Calculated properties

AgP2 (space group P21/c), +4.5% shear strain between [001] and [010] by GGA-PBE (remark: without LO-TO splitting) => highest-frequency Γ mode without LO–TO splitting 454 cm-1
lonsdaleite silicon, +1.2% axial strain in the [1-100] direction by CHGNet 0.3.0 (machine-learned potential) (remark: without LO-TO splitting) => highest-frequency Γ mode without LO–TO splitting 398 cm-1; vs experiment: unstrained Si (4-layer polytype, P63/mmc): highest zone-centre phonon 516 cm⁻¹ (powder, Raman at room temperature)
S (space group P3221), +3% uniaxial strain along [1-100] by PBE+D3(BJ) (remark: without LO-TO splitting) => highest-frequency Γ mode without LO–TO splitting 462 cm-1; vs experiment: unstrained S (Fddd): highest zone-centre phonon 477 cm⁻¹ (the highest of the modes with A_g symmetry, below 20 K, by vibrational spectroscopy)
ordered KCl0.5Br0.5 (space group R-3m), (0001) plane strained biaxially by +2.25% by GGA-PBEsol (remark: without LO-TO splitting) => highest-frequency Γ mode without LO–TO splitting 143 cm-1
ordered Sc0.5In0.5N (space group P3m1), lattice parameters set to ScGaN2 values by GGA-PBE (remark: without LO-TO splitting) => highest-frequency Γ mode without LO–TO splitting 650 cm-1
InGaAlAs3 (indium gallium aluminum arsenide) (space group P3m1) by GGA-PBE (remark: without LO-TO splitting) => highest-frequency Γ mode without LO–TO splitting 349 cm-1
GeC5 (space group P3m1), (0001) plane strained biaxially by -1.2% by GGA-PBEsol (remark: without LO-TO splitting) => highest-frequency Γ mode without LO–TO splitting 1246 cm-1
TaNb3P4 (space group C2) by PET-OMAD-S (machine-learned potential) (remark: without LO-TO splitting) => highest-frequency Γ mode without LO–TO splitting 391 cm-1
InGa2SbBi2 (space group P3m1) by PET-OMAD-S (machine-learned potential) (remark: without LO-TO splitting) => highest-frequency Γ mode without LO–TO splitting 193 cm-1
CuAu-ordered In0.5Ga0.5P (space group P-4m2) by GGA-PBEsol (remark: without LO-TO splitting) => highest-frequency Γ mode without LO–TO splitting 337 cm-1; vs experiment: In0.5Ga0.5P (alloy, F-43m): highest zone-centre phonon 372 cm⁻¹ (infrared transmission)
HfTeF2 (space group P4/mmm), (001) biaxial strain, ε_∥ = +2%, ε_⊥ = 0 by PET-MAD-S 1.6 (machine-learned potential) (remark: without LO-TO splitting) => highest-frequency Γ mode without LO–TO splitting 312 cm-1
RbNbO3 (space group Amm2), on the lattice of KNbO3 by GGA-PBEsol (remark: without LO-TO splitting) => highest-frequency Γ mode without LO–TO splitting 560 cm-1